Computed values

At the r2SCAN level, ordered Sr₀.₅Ca₀.₅Mg (space group #12) shows a D(E) averaged from about 0.4 eV below to about 0.4 eV above E_F of 0.811 states/eV per atom and a highest phonon frequency at q = 0 for the cell used in the calculation of 190.0 cm⁻¹.
According to r2SCAN, Mo₃Si₄V (space group #47) has a cell volume per atom of 13.8 A^3/atom.
According to LDA, Ga₂InSi (space group #47) (in the unit cell of InGa₂Al) (remark: doubtful: the k-mesh, or the interpolation on it, may be too coarse) has a D(E) averaged from about 0.2 eV below to about 0.2 eV above E_F of 0.436 states/eV per atom and an average v_F of 9.759 10⁵ m/s.
At the r2SCAN level, AgAlSe₂ (space group #31) shows a cell volume per atom of 24.9 A^3/atom. Experiment gives AgAlSe2 (I-42d) a volume of 23.83 Å³/atom (diffraction).
According to GFN1-xTB (tight binding), Pt₇Sn (space group #225) has a lowest optical phonon frequency at Γ (imaginary shown as negative) of 66.68 cm⁻¹.
At the HSE06 level, In₂STe₂ (space group #109) shows a unit cell dimension a of 7.888 Å, a c of 13.26 Å, a mass per unit volume of 4.160 g/cm³ and a mean distance to the closest neighbouring atom of 2.574 Å.
According to HSE06, HfTe (space group #186) (remark: doubtful: the k-mesh, or the interpolation on it, may be too coarse) has a D(E) averaged from about 0.2 eV below to about 0.2 eV above E_F of 0.352 states/eV per atom and an average v_F of 2.227 10⁵ m/s.
According to MACE-MPA-0+D3(BJ) (machine-learned potential), SSb₂SeTe (space group #11) has a bulk modulus of 26 GPa.
According to r2SCAN, Nb2Co (space group I4/mcm) (+1.5% biaxial strain in the (110) plane) (remark: without LO-TO splitting) has a top zone-centre optical mode of 295 cm⁻¹.
At the PBEsol level, FeIrPtV (space group #47) (remark: doubtful) shows a formation energy of -0.41 eV atom⁻¹.
At the HSEsol level, CdPb₃S₃Se (space group #47) shows a calculated E_g of 0.34 eV.
According to r2SCAN, Zn4SSeTe2 (space group P3m1) has a cell volume per atom of 24.8 A^3/atom.